Computed values

r²SCAN predicts that Mn3BPO7 (Cm) has a largest on-site spin moment of 4.570 μ_B.
Measurements on unstrained PbO (P4/nmm) find a smallest direct gap of 2.84 eV (300 K, optical absorption). DFT-LDA predicts that PbO (Pmn2_1, #31) (+1.6% (010) biaxial strain) has a calculated minimum direct band gap of 1.794 eV.
GGA-PBEsol predicts that GeSi3O8 (C2/m) (-1% uniaxial strain along [001]) has a d_max from Ge to its first coordination shell of 1.896 Å and a mean transverse normal strain of 0.314 %.
Experiment gives unstrained CdS (P63mc) a hole mass of 0.8 m_e (300 K). r²SCAN gives CdS (P3m1, #156) (+3% (0001) biaxial strain) a harmonic mean of the directional hole effective masses of 0.411 m_0, a strain energy per atom of 12.98 meV per atom and a half-trace of the in-plane stress tensor (compression negative) of 2.831 GPa.
DFT-LDA predicts that SiPt (I-4m2, #119) has a DOS near E_F (about ±0.2 eV) of 0.463 states/eV per atom.
GFN1-xTB (tight binding) gives a sheet of MoSe2 an average in-plane Young's modulus Y_2D of 74.29 N/m.
In experiments on unstrained Se (gray (trigonal), P3121), the electronic permittivity is 7 (in the basal plane, high frequency). In experiments on unstrained Se (trigonal, P3121), the refractive index is 3 (single crystal, at 589 nm, in the basal plane). PBE+D3(BJ) gives trigonal Se (+3% strain along the [11-20] axis, no transverse cell relaxation) (remark: doubtful) a direction-averaged optical dielectric constant of 19.01 and a long-wavelength index of refraction (isotropic average) of 4.360.
PBE+D3(BJ) predicts that Zr2TiMoSe8 (P2/m, #10) (under uniaxial strain of -4.5% in the [010] direction) has an a-axis length of 6.203 Å, a lattice parameter b of 3.390 Å, a lattice parameter c of 12.09 Å, a calculated density of 6.258 g/cm3, an average nearest-neighbor distance of 2.575 Å and a minimum first-shell coordination distance d_min of Se of 2.535 Å.
SevenNet-0+D3(BJ) (machine-learned potential) predicts that TiSiO4 (I41md) has a wavenumber of the lowest-lying optical phonon at the Brillouin zone centre (negative if imaginary) of 153.8 cm⁻¹.
MS2 gives Sc2AlN3 (Immm) a calculated minimum direct band gap of 1.973 eV.
As measured, Pd (Fm-3m) has a density of 12.03 g/cm³ (fcc, 298 K). GGA-PBEsol gives face-centered cubic Pd (remark: doubtful) a calculated density of 12.16 g/cm3.
Measurements on unstrained LuNi5 (P6/mmm) find a = 4.834, c = 3.969 Å (diffraction). GGA-PBE predicts that LuNi5 (P6/mmm) (+2% uniaxial strain along [1-100]) has an a-axis length of 4.904 Å, a lattice parameter c of 3.942 Å, a calculated density of 9.607 g/cm3, an average nearest-neighbor distance of 2.478 Å, a minimum first-shell coordination distance d_min of Lu of 2.797 Å and a d_max from Lu to its first coordination shell of 3.146 Å.